{"compound": "Zn3SeTe2", "space_group": "P3m1", "method": "PBEsol", "remark": "without LO-TO splitting", "highest-frequency Γ mode without LO–TO splitting [cm⁻¹]": 217}
{"compound": "Pb2BiTaO6", "space_group": "R-3", "method": "MACE-MPA-0 (machine-learned potential)", "remark": "without LO-TO splitting", "highest-frequency Γ mode without LO–TO splitting [cm⁻¹]": 695}
{"compound": "Co3Pb2S2", "space_group": "R-3m", "method": "SevenNet-l3i5 (machine-learned potential)", "remark": "without LO-TO splitting", "highest-frequency Γ mode without LO–TO splitting [cm⁻¹]": 389}
{"compound": "CdHgSSe", "space_group": "P3m1", "system": "-3% biaxial strain in the (0001) plane", "method": "optB88-vdW", "remark": "without LO-TO splitting", "highest-frequency Γ mode without LO–TO splitting [cm⁻¹]": 252}
{"compound": "iridium oxide (IrO2)", "system": "two-dimensional (2D) nanosheet, +1% equibiaxial in-plane strain", "method": "MACE-MPA-0 (machine-learned potential)", "remark": "without LO-TO splitting", "highest-frequency Γ mode without LO–TO splitting [cm⁻¹]": 484}
{"compound": "MgCd5Te6", "space_group": "P3m1", "method": "r2SCAN", "remark": "without LO-TO splitting", "highest-frequency Γ mode without LO–TO splitting [cm⁻¹]": 262}
{"compound": "iron(II) sulfide (FeS)", "system": "two-dimensional (2D) nanosheet", "method": "PBE", "remark": "without LO-TO splitting", "highest-frequency Γ mode without LO–TO splitting [cm⁻¹]": 404}
{"compound": "tantala (Ta2O5)", "space_group": "Cmmm", "method": "PET-OMAD-S (machine-learned potential)", "remark": "without LO-TO splitting", "highest-frequency Γ mode without LO–TO splitting [cm⁻¹]": 828}
{"compound": "WCrN", "space_group": "P4/nmm", "method": "MACE-MPA-0 (machine-learned potential)", "remark": "without LO-TO splitting", "highest-frequency Γ mode without LO–TO splitting [cm⁻¹]": 456}
{"compound": "La2MnFeO6", "space_group": "Fm-3m", "method": "PET-OMat-S (machine-learned potential)", "remark": "without LO-TO splitting", "highest-frequency Γ mode without LO–TO splitting [cm⁻¹]": 619}
{"compound": "Sc2InBN4", "space_group": "P3m1", "method": "PBE", "remark": "without LO-TO splitting", "highest-frequency Γ mode without LO–TO splitting [cm⁻¹]": 1195}
{"compound": "TiRu2Al", "space_group": "P4/mmm", "system": "+2% axial strain in the [001] direction", "method": "SevenNet-0 (machine-learned potential)", "remark": "without LO-TO splitting", "highest-frequency Γ mode without LO–TO splitting [cm⁻¹]": 328}
{"compound": "PdNiSn2", "space_group": "Pmn21", "method": "PET-OMat-S (machine-learned potential)", "remark": "without LO-TO splitting", "highest-frequency Γ mode without LO–TO splitting [cm⁻¹]": 198}
{"compound": "Ca2TiSnO6", "space_group": "P4/mmm", "method": "SevenNet-0 (machine-learned potential)", "remark": "without LO-TO splitting", "highest-frequency Γ mode without LO–TO splitting [cm⁻¹]": 786}
{"compound": "NbWS4", "space_group": "P-6m2", "system": "biaxial ε∥ = +0.5%, (0001) plane", "method": "GFN1-xTB (tight binding)", "remark": "without LO-TO splitting", "highest-frequency Γ mode without LO–TO splitting [cm⁻¹]": 431}
{"compound": "PbAlAsSe", "space_group": "P4/mmm", "method": "PET-OMat-S (machine-learned potential)", "remark": "without LO-TO splitting", "highest-frequency Γ mode without LO–TO splitting [cm⁻¹]": 180}
{"compound": "LiIn2Sn", "space_group": "Fm-3m", "method": "PBEsol", "remark": "without LO-TO splitting", "highest-frequency Γ mode without LO–TO splitting [cm⁻¹]": 174}
{"compound": "Hf2S3Se", "system": "two-dimensional (2D) nanosheet, in-plane uniaxial ε = +3%, ⊥ shortest lattice translation, other dimensions kept constant", "method": "PET-OMat-S+D3(BJ) (machine-learned potential)", "remark": "without LO-TO splitting", "highest-frequency Γ mode without LO–TO splitting [cm⁻¹]": 311}
{"compound": "CsRbGe2Br6", "space_group": "Pm", "method": "PBEsol", "remark": "without LO-TO splitting", "highest-frequency Γ mode without LO–TO splitting [cm⁻¹]": 220}
{"compound": "zabuyelite (Li2CO3)", "space_group": "C2/c", "method": "PBEsol", "remark": "without LO-TO splitting", "highest-frequency Γ mode without LO–TO splitting [cm⁻¹]": 1480, "observed": "highest zone-centre phonon = 1468 cm⁻¹ (powder, ATR infrared spectroscopy)"}
{"compound": "Lu2AlAs3", "space_group": "P-6m2", "method": "PET-MAD-S 1.6 (machine-learned potential)", "remark": "without LO-TO splitting", "highest-frequency Γ mode without LO–TO splitting [cm⁻¹]": 299}
{"compound": "Sc3AlN4", "space_group": "P4/mmm", "system": "+1.2% uniaxial strain along [110]", "method": "PET-OMAD-S+D3(BJ) (machine-learned potential)", "remark": "without LO-TO splitting", "highest-frequency Γ mode without LO–TO splitting [cm⁻¹]": 780}
{"compound": "hexagonal titanium diboride", "system": "+2.25% [0001]/[1-100] shear strain", "method": "PBEsol", "remark": "without LO-TO splitting", "highest-frequency Γ mode without LO–TO splitting [cm⁻¹]": 900}
{"compound": "Mo2S2SeTe", "space_group": "P3m1", "system": "+1% biaxial strain in (0001), no Poisson relaxation", "method": "LDA", "remark": "without LO-TO splitting", "highest-frequency Γ mode without LO–TO splitting [cm⁻¹]": 433}